First-principles data

| Crystal | Space group | Case | Method | Volume [Å³ per atom] | expt. |
|---|---|---|---|---|---|
| ordered Hg₀.₅Zn₀.₅Se | R3m, rhombohedral | - | LDA | 25 | - |
| BN₂Sc | P3m1, trigonal | - | revTPSS | 10 | - |
| Sr2MnSi2O7 | P-421m | - | PBE+U | 15 | volume 14.21 Å³/atom (293 K, diffraction) |
| BP | P-6m2, hexagonal | +2% biaxial strain in the (0001) plane | rev-vdW-DF2 | 17 | unstrained BP (F-43m): volume 11.77 Å³/atom (diffraction) |
| ordered Ti₀.₅Zr₀.₅S₂ | P-3m1, trigonal | -2.4% biaxial strain in the (0001) plane | LDA | 18 | - |
| Cu₃Li | I4/mmm, tetragonal | - | AM05 | 11 | - |
| La2FeTiS6 | Fm-3m | at 6 GPa | PET-OMAD-S (machine-learned potential) | 18 | - |
| cubic perovskite F₃MnTl | - | +1.5% uniaxial strain along [001] | PBE | 16 | - |